Calculations on Sn2Ag3Au3 (space group P4mm) (under an applied pressure of 10 GPa) with PET-OMat-S (machine-learned potential) yield a volume per atom of 18.1 Å³/atom. With DFT (PBE), we obtain for Co2FeSc (space group R-3m) a volume per atom of 13.5 Å³/atom. With DFT (PBEsol), we obtain for Ta4Nb3C7 (space group R3m) (-2% biaxial strain in the (0001) plane) a volume per atom of 10.7 Å³/atom. With DFT (PBE), we obtain for ordered Mg0.75Cd0.25Te (space group P-43m) a volume per atom of 34.9 Å³/atom. Calculations on ordered W0.5Mo0.5Ru3 (space group P-6m2) with DFT (PBE) yield a volume per atom of 14.3 Å³/atom. With PET-OMAD-S (machine-learned potential), we obtain for cesium zirconium iodide (space group Fm-3m) (-1.6% (001) biaxial strain) a volume per atom of 41.5 Å³/atom. In experiments on Ni (Fm-3m), the volume is 10.94 Å³/atom (293 K, diffraction). Calculations on Ni (space group Im-3m) with RPBE yield a volume per atom of 11.3 Å³/atom. Measurements on unstrained RuTe2 (Pnnm) find a volume of 22.66 Å³/atom (diffraction). With PBE+rVV10L, we obtain for marcasite-type RuTe2 (space group Pnnm) (+2.4% uniaxial strain along [100]) a volume per atom of 23.4 Å³/atom. Calculations on Ti2NiMgO6 (space group R3) (under an applied pressure of 7.5 GPa) with rigid-ion Morse (force field) yield a volume per atom of 10.1 Å³/atom. Calculations on ordered Mg0.625Cd0.375S (space group P-42m) with DFT (PBEsol) yield a volume per atom of 23.3 Å³/atom. Experimentally, Ag (Fm-3m) has a volume of 17.05 Å³/atom (293 K, diffraction). Calculations on bcc elemental silver with SCC-DFTB (tight binding) yield a volume per atom of 19.3 Å³/atom. Calculations on nickel trialuminide (space group I4/mmm) with EAM (force field) yield a volume per atom of 15.4 Å³/atom. With PBEsol+D4, we obtain for Ga2InAs3 (space group P3m1) (+1.6% (10-10) biaxial strain) a volume per atom of 24.5 Å³/atom. Experiment gives GaAuLi2 (F-43m) a volume of 14.81 Å³/atom (diffraction). Calculations on GaAuLi2 (space group F-43m) with DFT-LDA yield a volume per atom of 14.1 Å³/atom. Calculations on ordered Sn0.125Ge0.125Si0.75 (space group R3m) (+2.4% (0001) biaxial strain) with DFT (PBEsol) yield a volume per atom of 22.8 Å³/atom. Calculations on lithium orthothiophosphate (space group I-42m) (+2% [110] uniaxial strain) with PET-OMat-S (machine-learned potential) yield a volume per atom of 19.9 Å³/atom. Calculations on ordered PbZr0.5Ti0.5O3 (space group Amm2) (+1% [100] uniaxial strain) with SevenNet-l3i5 (machine-learned potential) yield a volume per atom of 14.4 Å³/atom. Calculations on SnHfPb2O6 (space group P4/mmm) (under an applied pressure of 2.5 GPa) with MACE-MPA-0 (machine-learned potential) yield a volume per atom of 13.9 Å³/atom. With AM05, we obtain for CuKCl2 (space group P4/mmm) a volume per atom of 23.5 Å³/atom. Calculations on Ga4TeSeS2 (space group P3m1) (-0.8% biaxial strain in the (0001) plane) with PBE+D3(BJ) yield a volume per atom of 24.0 Å³/atom. In the lab, CdTe (F-43m) shows a volume of 34.01 Å³/atom (diffraction). With DFT (PBEsol), we obtain for wurtzite cadmium telluride a volume per atom of 34.2 Å³/atom. Calculations on ordered WZr0.5Ti0.5N2 (space group Pmm2) with DFT (PBEsol) yield a volume per atom of 10.3 Å³/atom. In the lab, Bi (R-3m) shows a volume of 35.39 Å³/atom (diffraction). Calculations on bismuth-I with PW91 yield a volume per atom of 36.9 Å³/atom. With r2SCAN meta-GGA, we obtain for TaSiCSn (space group Pmm2) (at 2.5 GPa) a volume per atom of 16.6 Å³/atom.